D019 WIr₃(0001) (6.6 Å film) was studied in DFT-PBEsol, where its electronic density of states near the Fermi level (within about 0.2 eV) equals 0.647 states/eV per atom.

Within DFT-PBEsol, Ge1 Mg2 Sb3 Y4 in No. 38 is found to have a ρ of 5.629 g/cm^3, an avg. NN distance rNN of 2.935 Å, a cell parameter a of 4.130 Å, a b-axis lattice constant of 11.20 Å, a c of 10.75 Å and a mean nearest-neighbor distance dNN(Ge) of 2.863 Å.

Within HSE06@PBE, Ag1 F3 Li1 N3 Nb2 in No. 5 is found to have a calculated bandgap energy of 2.39 eV.

The (110) surface of LuNbO4 in I41/amd (10.1 Å film) was studied in HSE06@PBE, where its calculated bandgap energy equals 5.78 eV.

Within DFT-PBE, O4 Si1 Ti1(100) in No. 65 (12.5 Å film) is found to have an ionization potential (IP) of 7.56 eV.

Within DFT-PBEsol, an I-on-S substitution (I_S) in ordered W₀.₂₅Mo₀.₇₅S₀.₅Te₁.₅ in No. 187 (1 in 6) is found to have a calculated HOMO-LUMO energy gap ΔEHL of 0.000 eV.

Within DFT-PBEsol, the (010) surface of Hf4ZnSn in C2/m (7.3 Å film) is found to have a calculated bandgap energy of 0.00 eV.

Co1 Fe1 in No. 187 was studied in DFT-r2SCAN (remark: doubtful), where its volume per atom equals 9.9 A^3/atom. In the lab, Co1 Fe1 (Pm-3m) shows a volume of 11.66 Å³/atom (diffraction).